[PBE+U] CdMnTe2 in #6: largest on-site spin moment = 4.565 μB
[DFT (PBEsol)] CuAlCr4S8 in #216, under biaxial strain of +1% in the (111) plane: largest on-site spin moment = 2.735 μB [measured: unstrained CuAlCr4S8 (F-43m): ordered moment = 2.2 μB (for Cr, 2 K, powder neutron diffraction)]
[r2SCAN meta-GGA] NaLaFeTaO6 in F-43m: largest on-site spin moment = 4.136 μB
[DFT (PBE)] Co22InC6 in #216: largest on-site spin moment = 2.000 μB
[PBE+U] Ca3RuMnO7 in #107: largest on-site spin moment = 3.320 μB
[PBE+U] CsFe2F7 in #140: largest on-site spin moment = 4.410 μB
[HSE06 hybrid DFT] manganese(II) iodide in #12, ε_[010] = +1.6%, uniaxial: largest on-site spin moment = 4.515 μB [measured: unstrained MnI2 (trigonal, P-3m1): ordered moment = 4.6 μB (for Mn, 1.3 K)]
[PBE+D2] Fe3Co3Si2 in R3m: largest on-site spin moment = 2.767 μB
[r2SCAN meta-GGA] PVO4 in #65: largest on-site spin moment = 1.305 μB [measured: PVO4 (Cmcm): ordered moment = 0.8 μB (for V, 2 K, neutron powder diffraction)]
[HSE06 hybrid DFT] CrMnTe2 in P4/mmm: largest on-site spin moment = 4.520 μB
[DFT (PBEsol)] H2FeO2, two-dimensional crystal: largest on-site spin moment = 3.607 μB
[HSE06 hybrid DFT] TaMo3S5Se3 in #156, under biaxial strain of +1% in the (0001) plane (remark: doubtful): largest on-site spin moment = 0.024 μB
[DFT (PBE)] MnFeV2O7 in #5: largest on-site spin moment = 3.832 μB
[LDA (VWN)] MnBr2 in C2/m, +3% shear strain between [010] and [001]: largest on-site spin moment = 4.370 μB [measured: unstrained MnBr2 (CdI2 type, P-3m1): ordered moment = 5 μB (for Mn)]
[PBE+U] GdIr4Sn6 in I-42m: largest on-site spin moment = 6.940 μB
[PBE+U] Na2BaMn6O14 in C2: largest on-site spin moment = 3.850 μB
[DFT (PBEsol)] CoNi3O4 in P2/m, -0.75% uniaxial strain along [100]: largest on-site spin moment = 2.295 μB, energy relative to the unstrained structure = 0.302 meV atom⁻¹, uniaxial stress σ (positive in tension) = -1.167 GPa
[PBEsol+U] VCuBr2F in #10: largest on-site spin moment = 2.693 μB
[DFT (PBE)] ScAu2FeO4 in C2/m, +1% biaxial strain in the (001) plane, other dimensions held: largest on-site spin moment = 3.829 μB, energy relative to the unstrained structure = 1.790 meV atom⁻¹, avg. in-plane stress (+ = tension) = 2.465 GPa
[DFT (PBEsol)] Li2MnV3O8 in #186: largest on-site spin moment = 4.059 μB
[r2SCAN meta-GGA] NaV3Ni2O8 in #8: largest on-site spin moment = 1.670 μB
[vdW-DF-C09] NiBrI in #160: largest on-site spin moment = 1.271 μB
[PBE+U] calcium metavanadate in #225, lattice parameters set to CaTa2O6 values: largest on-site spin moment = 0.255 μB
[PBE+U] Ca4Mn9O17 in #5: largest on-site spin moment = 4.460 μB
[PBE+U] Na2Mn5Si4O14 in #1: largest on-site spin moment = 4.620 μB
[DFT (PBEsol)] CdFeTe2 in #115, +3% equibiaxial strain in (001), other strain components zero: largest on-site spin moment = 3.219 μB
[DFT (PBEsol)] Ba2AsVO6 in #38 (remark: doubtful: the k-mesh, or the interpolation on it, may be too coarse): largest on-site spin moment = 0.458 μB
[DFT (PBEsol)] Cu2FeSiTe4 in Fmm2, +1.6% biaxial strain in the (001) plane: largest on-site spin moment = 2.824 μB, energy relative to the unstrained structure = 2.575 meV atom⁻¹, avg. in-plane stress (+ = tension) = 1.071 GPa
[DFT (PBE)] tavorite LiHFePO5, ferromagnetic: largest on-site spin moment = 4.107 μB
[DFT (PBEsol)] MnAl2Te4 in #42, under biaxial strain of -0.8% in the (001) plane: largest on-site spin moment = 3.985 μB
[PBE+U] RbMnNiF6 in #74: largest on-site spin moment = 3.840 μB
[r2SCAN meta-GGA] Cs2Ti3MnO9 in #12: largest on-site spin moment = 2.860 μB